First-principles data

KNaMn₂F₆ in P2₁/m, no. 11 was studied in r2SCAN meta-GGA, where its magnetic moment per atom equals 0.00 Bohr magnetons per atom. Sr₂CrVO₆ in P4/mmm, no. 123 was studied in PET-OMat-S (machine-learned potential) (remark: not the ground state; without LO-TO splitting), where its highest Γ-point phonon frequency equals 677 cm⁻¹. Al₆P₅As in R3, no. 146 was studied in GFN1-xTB (tight binding), where its elastic tensor component C44 equals 30.09 GPa. Na2Hg in I4/mcm was studied in DFT (PBE), where its density equals 4.497 g/cm3, its average nearest-neighbor distance equals 3.209 Å, its a equals 7.605 Å, its c equals 6.297 Å and its ⟨d⟩ from the Hg site to its 10 NNs equals 3.221 Å. Ga7AlP8 in P3m1 (-3% biaxial strain in the (0001) plane, other dimensions held) was studied in DFT (PBEsol), where its electron effective mass equals 0.32 m_0. Ba₂HgB₂O₆ in R-3m, no. 166 was studied in r2SCAN meta-GGA, where its volume equals 14.1 Å^3/atom. Within GFN1-xTB (tight binding), CGeSi10 in Cm is found to have an average DOS within approximately ±0.4 eV of the Fermi level of 0.112 states/eV per atom. Mn₄HgPb in P-6m2, no. 187 was studied in MACE-MPA-0 (machine-learned potential) (remark: not the ground state; without LO-TO splitting), where its highest Γ-point phonon frequency equals 186 cm⁻¹. CdLu₂S₄ in Fd-3m, no. 227 was studied in PET-OMAD-S (machine-learned potential), where its heat of formation equals -1.52 eV per atom. Within HSEsol, LiSbSe2 in I41/amd (+1.5% biaxial strain in the (100) plane, other dimensions held) is found to have a computed energy gap of 0.00 eV. SnSiS₂Se₂ in C2, no. 5 was studied in HSE06@PBE, where its computed energy gap equals 2.56 eV. Within DFT (PBE), Mo in Fm-3m is found to have an average DOS within approximately ±0.2 eV of the Fermi level of 1.289 states/eV per atom and an average band velocity magnitude at E_F of 5.288 10⁵ m/s. CsPbCl₂Br perovskite in P4/mmm, no. 123 (-1% strain applied along the [100] axis) was studied in DFT (PBE), where its computed energy gap equals 1.72 eV. Experimentally, unstrained CsPbCl2Br (alloy, Pnma) has a band gap of 2.88 eV. cubic BaSnO3 in Pm-3m (+3% biaxial strain in the (111) plane) was studied in r2SCAN meta-GGA, where its a equals 4.197 Å, its density equals 6.840 g/cm3, its average nearest-neighbor distance equals 2.263 Å, its minimum first-shell distance around Sn equals 2.098 Å, its maximum distance from Sn to its first-shell neighbors equals 2.098 Å and its strain perpendicular to the (111) plane equals -1.627 %. In experiments on unstrained BaSnO3 (cubic, Pm-3m), a = 4.117 Å and the density is 7.24 g/cm³ (298 K). MgSiO₃ ilmenite ((0001) plane strained biaxially by -1.5%) was studied in PET-OMat-S (machine-learned potential), where its total energy per atom referenced to zero strain equals 6.870 meV atom⁻¹ and its mean in-plane normal stress in the tension-positive convention equals -8.262 GPa. Within PET-OMAD-S (machine-learned potential), Ga₂AlAs₃ in P3m1, no. 156 ((10-10) plane strained biaxially by -1.6%) is found to have a lowest zone-center optical phonon frequency (negative if imaginary) of 49.97 cm⁻¹.